First-principles data

Within r²SCAN, D0a TaNi3 is found to have a lattice constant a of 4.211 Å, a lattice constant b of 5.063 Å, a lattice constant c of 4.509 Å, a density of 12.33 g/cm³, a mean distance to the nearest neighbour of 2.505 Å and a shortest distance from Ta to its first shell of neighbours of 2.536 Å. As measured, TaNi3 (Pmmn) has a = 4.25, b = 5.114, c = 4.542 Å (diffraction, on the paper's own axes).
rhombohedral Ni4GaGe3 (space group #146) was studied in GGA-PBEsol, where its density of states within about 0.2 eV of the Fermi level equals 0.490 states/eV per atom.